Simulation summary

Formula  Space group  Case  Functional  Remark  Result  experiment
ordered AlP0.5Sb0.5  P-4m2, #115  in the Al2AsSb lattice  PBEsol  -  average nearest-neighbour interatomic distance 2.522 angstrom; ⟨d_NN⟩ (P site, 4-fold coordination) 2.475 angstrom  -
In3AsSb2  Imm2, #44  -  PBEsol  -  θ_D from the mean sound velocity 206.7 K  -
ordered In0.5Ga0.5S  -  two-dimensional crystal, under an in-plane biaxial strain of +3%  HSE06@PBE  -  calculated bandgap energy 2.32 eV  -
Sr3Hf2SnO9  P4/mmm, #123  under 7.5 GPa  r2SCAN  -  volumetric strain -3.846 %  -
ordered Cd0.5Zn0.5F2  I4_1/amd, #141  -  SevenNet-0 (machine-learned potential)  -  formation energy from the elements -2.14 eV per atom  -
MnSnO3  R3c, #161  biaxial ε_∥ = +2%, (0001) plane  PBEsol  -  strain energy 8.674 meV per atom; average in-plane stress (tensile positive) 5.912 GPa  -
KScHf2O6  Amm2  -  WC  -  calculated bandgap energy 3.46 eV  -
ordered Hf0.5Ti0.5S2  P-3m1, #164  -  PBE+D3(BJ)  -  modulus of rigidity (Hill average) 31.22 GPa; Young's modulus (Voigt–Reuss–Hill average) 74.96 GPa; elastic modulus C11 146.8 GPa; elastic modulus C12 27.54 GPa; elastic modulus C13 8.62 GPa; elastic modulus C33 49.16 GPa  -
CuAl  P3m1, #156  -  r2SCAN  -  electronic density of states near the Fermi level (within about 0.2 eV) 0.283 states/eV per atom; mean Fermi velocity ⟨v_F⟩ 7.578 10⁵ m/s  -
α-InI3O9  -  -  PBE  -  volume per atom 17.2 A^3/atom  volume 15.97 Å³/atom (293 K, diffraction)
SnGe2S3  P3m1, #156  -  PBEsol  doubtful: the gap is so narrow that the bands may be inverted  effective mass of electrons 0.08 m0  -
ordered NbAs0.25P0.75  C2, #5  -  LDA  -  formation energy from the elements -1.02 eV per atom  -
ordered RuGe0.25Si0.75  R3, #146  -0.75% axial strain in the [0001] direction  HSE06@PBE  doubtful: the step to a band edge, which was taken from another method's bands, may not hold here  calculated bandgap energy 0.27 eV  -
MgZnPI  -  two-dimensional crystal, +3% in-plane uniaxial strain perpendicular to the shortest lattice vector, other dimensions fixed  LDA  -  lowest zone-center optical phonon frequency (negative if imaginary) 26.84 cm^-1  -
Ta2WMo2  Fmmm, #69  -1.6% axial strain in the [001] direction  PET-OMAD-S (machine-learned potential)  -  strain energy 2.544 meV per atom; uniaxial stress σ (positive in tension) -3.187 GPa  -
Sn2Ga2Te5  P-3m1  -  LDA  doubtful: it includes the strain energy of another functional's geometry  formation energy from the elements -0.19 eV per atom  -
PtCoNi2Si4  Pm  -  r2SCAN  -  electronic density of states near the Fermi level (within about 0.2 eV) 0.270 states/eV per atom  -
W2ZrS6  P3m1, #156  biaxial ε_∥ = -1%, (0001) plane  LDA  doubtful  electronic density of states near the Fermi level (within about 0.2 eV) 0.128 states/eV per atom  -
InGa5Al2Te8  P3m1, #156  -  LDA  -  volume per atom 29.6 A^3/atom  -
CuBiS2  Pnma  +3.6% biaxial strain in the (001) plane, other dimensions held  PBEsol+U  -  hole effective mass m_h* harmonically averaged over directions 5.091 m0  -
LaLuAl2O6  I-42m  -  HSE06@PBE  -  calculated direct band gap 5.635 eV  -
SrHfS3  P4mm, #99  -  PBEsol  -  theoretical density 4.960 g/cm^3; average nearest-neighbour interatomic distance 2.563 angstrom; a 4.920 angstrom; unit-cell parameter c 5.010 angstrom; ⟨d_NN⟩ (S site, 2-fold coordination) 2.484 angstrom  -
TaNb2C3  Immm  -2.25% uniaxial strain along [001]  PET-OMat-S (machine-learned potential)  -  strain energy 6.945 meV per atom; uniaxial stress σ (positive in tension) -8.787 GPa  -
Nb4BCP2  P-3m1, #164  -  PBEsol  -  theoretical density 6.994 g/cm^3; average nearest-neighbour interatomic distance 2.314 angstrom; a 3.291 angstrom; unit-cell parameter c 11.55 angstrom; ⟨d_NN⟩ (P site, 6-fold coordination) 2.552 angstrom  -